We ran DFT-r2SCAN on PtRhAl2 (P4/mmm) (at 12 GPa) and found that its theoretical band gap is 0.0 eV.

We ran DFT-PBEsol on the Sc-Pt compound ScPt$_3$ (Pm$\bar{3}$m, #221) (same cell size and shape as ScGa$_3$) and found that its density of states within about 0.2 eV of the Fermi level is 0.745 states/eV per atom, its mean Fermi velocity is 3.693 10⁵ m/s, its shear modulus (Hill average) is 80.01 GPa, its Young's modulus (Hill average) is 204.8 GPa, its elastic constant C11 is 237.5 GPa and its elastic constant C12 is 113.7 GPa.

We ran GFN1-xTB (tight binding) on Si$_6$CGe$_5$ (P3m1, #156) (under biaxial strain of +3% in the (0001) plane) and found that its theoretical band gap is 0.0 eV.

When GeSi2 (P-3m1) (-2% biaxial strain in the (0001) plane) is calculated with GFN1-xTB (tight binding) (remark: doubtful: the gap is so narrow that the bands may be inverted), the electron effective mass is 0.32 electron masses.

When ordered TiSi$_{0.625}$Ge$_{0.375}$ (Pm, #6) (under biaxial strain of +1% in the (001) plane) is calculated with DFT-PBE, the density of states within about 0.4 eV of the Fermi level is 0.594 states/eV per atom.

We ran DFT-r2SCAN on AlB2-type NbB$_2$ (under uniaxial strain of +0.5% in the [1$\bar{1}$00] direction) and found that its volume is 9 Å³ per atom.

When Al5P4As (Imm2) is calculated with PBE+D3(BJ) (remark: doubtful), the electron effective mass is 0.32 electron masses.

When the cesium rubidium yttrium chloride Cs$_2$RbYCl$_6$ (Fm$\bar{3}$m, #225) is calculated with WC, the volume is 35 Å³ per atom.

When YScInN3 (I4mm) (-1% biaxial strain in the (100) plane) is calculated with DFT-PBEsol, the hole mass (harmonic mean over directions) is 0.389 m_e, the energy relative to the unstrained cell is 3.067 meV/atom and the mean in-plane stress, positive in tension is -3.888 GPa.

When the cobalt nickel silicide CoNiSi$_4$ (R$\bar{3}$m, #166) ((10$\bar{1}$0) biaxial strain, ε$_∥$ = +2%, ε$_⊥$ = 0) is calculated with CHGNet 0.3.0 (machine-learned potential), the energy relative to the unstrained cell is 7.951 meV/atom and the mean in-plane stress, positive in tension is 5.232 GPa.

We ran PET-OMAD-S (machine-learned potential) on TiWO5 (I4mm) and found that its lowest optical phonon at the zone centre (negative if imaginary) is -179.1 cm⁻¹.

When WSSe (P$\bar{3}$m1, #164) is calculated with GFN1-xTB (tight binding), the bulk modulus is 57 GPa.

We ran PET-OMAD-S (machine-learned potential) on the barium zirconium titanium oxide Ba$_2$ZrTiO$_6$ (Fm$\bar{3}$m, #225) (under uniaxial strain of +3% in the [001] direction) and found that its volume is 14 Å³ per atom.

When ordered In$_{0.5}$Al$_{0.5}$N (Pmn2$_1$, #31) (P = 3 GPa) is calculated with HSE03, the theoretical band gap is 1.9 eV. In the lab, In0.5Al0.5N (alloy, wurtzite, P63mc) shows an optical gap of 2.56 eV (film, sputtered on sapphire, degenerate n-type 10^20-10^21 cm-3, Burstein-Moss shifted).

We ran SevenNet-0 (machine-learned potential) on SbNb$_2$VO$_{10}$ (Pm, #6) (remark: without LO-TO splitting) and found that its highest zone-center phonon is 932 cm⁻¹.

We ran DFT-PBEsol on the bismuth lead tantalum oxide BiPb$_2$TaO$_6$ (Pmm2, #25) and found that its density is 8.952 g/cm³, its mean distance to the nearest neighbour is 2.080 Å, its lattice constant a is 3.903 Å, its lattice constant b is 7.929 Å, its lattice constant c is 5.396 Å and its mean distance from the Bi site to its 6 nearest neighbours is 2.421 Å.

When In2GaAlO6 (R3) (+2% uniaxial strain along [0001], other dimensions held) is calculated with SevenNet-l3i5 (machine-learned potential), the energy relative to the unstrained cell is 3.089 meV/atom and the uniaxial stress, positive in tension is 4.442 GPa.

When ordered Ga$_{0.5}$Al$_{0.5}$ (R$\bar{3}$m, #166) is calculated with DFT-PBE, the density is 4.612 g/cm³, the mean distance to the nearest neighbour is 2.882 Å, the lattice constant a is 2.938 Å and the shortest distance from Ga to another atom is 2.882 Å.

We ran MACE-MPA-0 (machine-learned potential) on ordered In$_{0.5}$Ga$_{0.5}$N (R$\bar{3}$m, #166) (P = 4 GPa) (remark: without LO-TO splitting) and found that its highest zone-center phonon is 557 cm⁻¹.

We ran SCAN on the cesium sodium yttrium chloride Cs$_2$NaYCl$_6$ (P4/mmm, #123) (P = 8 GPa) and found that its theoretical smallest direct gap is 4.288 eV.

When the niobium molybdenum nitride NbMo$_3$N$_4$ (P$\bar{6}$m2, #187) (under biaxial strain of +1% in the (10$\bar{1}$0) plane) is calculated with PET-OMat-S (machine-learned potential), the volume is 10 Å³ per atom.

We ran HSE06@PBE on wurtzite CdS (P6$_3$mc, #186) (under uniaxial strain of +1.2% in the [0001] direction) and found that its theoretical smallest direct gap is 2.092 eV. As measured, unstrained CdS (P63mc) has a band gap of 2.4 eV (bulk).

When the tantalum niobium carbide Ta$_2$NbC$_3$ (I4/mmm, #139) is calculated with DFT (LDA), the density of states within about 0.2 eV of the Fermi level is 0.289 states/eV per atom.

We ran rev-vdW-DF2 on the tin magnesium oxide SnMgO$_2$ (P4mm, #99) and found that its volume is 18 Å³ per atom.

We ran PET-OMat-S (machine-learned potential) on LaCoAl2 (Cmmm) (+3% biaxial strain in the (001) plane) and found that its volume is 21 Å³ per atom.

When a two-dimensional structure of hafnium zirconium tin sulfide HfZrSn$_4$S$_{12}$ (uniaxial ε = +1% along the shortest lattice translation) is calculated with DFT-PBE, the hole mass (harmonic mean over directions) is 0.404 m_e, the energy relative to the unstrained cell is 0.712 meV/atom and the uniaxial stress, positive in tension is 0.673 N/m.

When the indium telluride InTe (C2/m, #12) is calculated with PET-OMat-S+D3(BJ) (machine-learned potential), the bulk modulus is 32 GPa. Experiment gives InTe (I4/mcm) a bulk modulus of 28.7 GPa (high-pressure diffraction).

When ordered Li$_{0.8}$Na$_{0.2}$F (I4/mmm, #139) is calculated with vdW-DF-cx, the volume is 10 Å³ per atom.

We ran DFT-PBE on CuSbTe$_2$ (R3m, #160) (P = 6 GPa) and found that its density of states within about 0.2 eV of the Fermi level is 0.536 states/eV per atom and its mean Fermi velocity is 6.896 10⁵ m/s.

When La$_2$Si$_2$O$_7$ (P2$_1$/m, #11) (under biaxial strain of +1% in the (001) plane) is calculated with DFT-PBEsol (remark: doubtful: two programs disagree under PBEsol), the electron effective mass is 0.72 electron masses.

When WCrO6 (P4212) is calculated with PET-MAD-S 1.6 (machine-learned potential), the lowest optical phonon at the zone centre (negative if imaginary) is -420.7 cm⁻¹.

When the potassium lanthanum magnesium oxide KLaMg$_2$O$_4$ (P4/mmm, #123) (under biaxial strain of -1.5% in the (001) plane) is calculated with DFT-PBEsol, the energy relative to the unstrained cell is 6.935 meV/atom and the mean in-plane stress, positive in tension is -5.018 GPa.